Na₂PuCl₆ (#12) by r2SCAN (remark: doubtful: the run may have ended in a false, metastable or unconverged electronic or spin state) → formation enthalpy -2.07 eV atom⁻¹
BeCd2ZnS4 (R3m), (11-20) surface, 5.8 Å film by HSE06 → calculated band gap Eg 3.18 eV
Y₂Fe₂CSn₂ (#12), ruthenium atom occupying an iron lattice site (Ru_Fe), 1 out of 8 by PBEsol → lattice constant a 11.09 angstrom, unit-cell parameter b 4.066 angstrom, lattice constant c 7.098 angstrom, average nearest-neighbor distance at the doped site 1.866 angstrom, volumetric strain based on volume per atom 0.984 %
Fr₅HF₄ (#87), neutral vacancy on the francium sublattice (V_Fr) (next to 4 F and 2 H), 30-atom simulation cell by HLE16 → total spin magnetic moment of the cell 1.003 Bohr magnetons, highest spin magnetic moment among all atomic sites 0.178 Bohr magnetons
Pd6Au5Ag (P2/m), (001) surface, 20.6 Å film by HSE06 (remark: doubtful: it includes the strain energy of another functional's geometry) → surface energy 1.06 J/m²
(001) MoSn₂O₆ surface (#136), t_film = 19.4 Å by LDA (remark: doubtful) → work function 4.40 eV
Cd5Zn5S8Se2 (Cm), neutral Zn vacancy (site 2 of 5), 40-atom cell, from the pure elements by r²SCAN+rVV10 (remark: doubtful: it includes the strain energy of another functional's geometry) → ΔEf 4.52 eV
InGaSb₂ (#26), tin atom occupying an indium lattice site (Sn_In), 1 out of 8 by SCAN+rVV10 (remark: doubtful: it includes the strain energy of another functional's geometry) → substitution energy E_sub 0.72 eV
Mg₃CdZnS₃Se₂ (#8) by PET-OMAD-S (machine-learned potential) → Hill-averaged shear modulus GH 17.61 GPa, polycrystalline Young's modulus (Hill) 47.80 GPa, maximum zone-centre phonon frequency ω_max of the modelled cell 347.5 1/cm, energy of mixing ΔE_mix (reference states: Cd₄ZnS₃Se₂ and Mg₄ZnS₃Se₂, both in space group Cm) 5.174 meV per atom, Poisson's ratio νH in the Hill approximation 0.357, longitudinal wave speed cL in a polycrystal 4.714 km s⁻¹
Nb2RuPd5 (Pbam), neutral N interstitial, 32-atom cell by r2SCAN → largest displacement of a host atom 0.283 angstrom
Nb3VS8 (Imm2) by HSE06+D3(BJ) → magnetic moment 0.31 Bohr magnetons per atom
(110) GaBi₂ surface (#139), t_film = 13.2 Å by r2SCAN → surface energy 0.31 J/m²
Rb2PdH4 (P42/mnm) by PBEsol → volume per atom 20.4 Å^3/atom [expt.: volume = 20.60 Å³/atom (diffraction)]
Ba2FeTaO6 (P4/mmm), neutral O vacancy (next to 2 Fe), 30-atom cell by r2SCAN (remark: not the ground state) → N(E) within ~0.4 eV of EF 0.166 states/eV per atom, spin polarization near the Fermi level -79.11 %, total spin magnetic moment of the cell 13.11 Bohr magnetons, highest spin magnetic moment among all atomic sites 3.831 Bohr magnetons
CaAgGa₄ (#12) by PBEsol → frequency of the lowest Γ-point optical mode (negative values denote imaginary frequencies) 40.87 1/cm
Co₃NiSi₂ (#31), neutral antisite nickel on the silicon sublattice (Ni_Si) (next to 8 Co and 2 Ni), 24-atom simulation cell by SOGGA → N(E) within ~0.4 eV of EF 0.968 states/eV per atom, spin polarization near the Fermi level -30.21 %, total spin magnetic moment of the cell 8.916 Bohr magnetons, highest spin magnetic moment among all atomic sites 0.869 Bohr magnetons
YSc2S3 (P-3m1) by SOGGA → N(E) within ~0.2 eV of EF 0.488 states/eV per atom
CoCu5Sn6 (R-3), Mn substituting for Cu (site 1 of 3), 1 in 20 by PBEsol → N(E) within ~0.4 eV of EF 0.465 states/eV per atom, highest spin magnetic moment among all atomic sites 2.602 Bohr magnetons
Pt₂In₃ (#164), iron atom occupying an indium lattice site (Fe_In) (6-fold site), 11.1% Fe-doped by PBEsol → N(E) within ~0.4 eV of EF 0.418 states/eV per atom, spin polarization near the Fermi level -38.29 %, total spin magnetic moment of the cell 3.516 Bohr magnetons, highest spin magnetic moment among all atomic sites 3.194 Bohr magnetons
Ti₂Pd₃Te₈Se₂ (#156) by HSEsol → N(E) within ~0.4 eV of EF 0.454 states/eV per atom
Pb₃SnSe₃Te (#99), neutral antisite lead on the tellurium sublattice (Pb_Te), 32-atom simulation cell by r²SCAN+rVV10 → average displacement of first-nearest-neighbor atoms away from the defect site -0.042 angstrom, largest displacement of a host atom 0.161 angstrom
In3AlAs4 (Pm), Zn substituting for Al (site 1 of 2), 1 in 4 by r2SCAN (remark: doubtful) → substitution energy E_sub 1.08 eV
BaAg₂Ge₂, slab model of the (100) surface, t ≈ 9 Å, outermost Ag atoms replaced with Cu by HSE06 → work function 3.45 eV
ZrTi2GeO8 (Cmm2) by HSE06 → calculated band gap Eg 3.32 eV